{"formula": "In2NP", "sg": "P-6m2", "xc": "DFT-PBEsol", "computed band gap Eg [eV]": 0.00}
{"formula": "La2O2Se", "sg": "P-3m1, trigonal", "case": "-1% isotropic strain within the (0001) plane", "measured": "unstrained La2O2Se (P-3m1): a = 4.07, c = 7.124 Å (diffraction)", "xc": "DFT-PBE", "a-axis lattice constant [angstrom]": 4.057, "c [angstrom]": 7.242, "density [g/cc]": 6.254, "mean nearest-neighbour distance [angstrom]": 2.569, "min. La–1NN distance [angstrom]": 2.427, "maximum distance from La to its first-shell neighbors [angstrom]": 2.434}
{"formula": "L10 AuCu", "sg": "P4/mmm", "xc": "DFT-PBEsol", "lowest ω_opt(Γ) (< 0 if imaginary) [cm^-1]": 152.2}
{"formula": "LiSrIn3P4", "sg": "P-43m, cubic", "xc": "DFT-PBE", "E_f [eV/atom]": -0.42}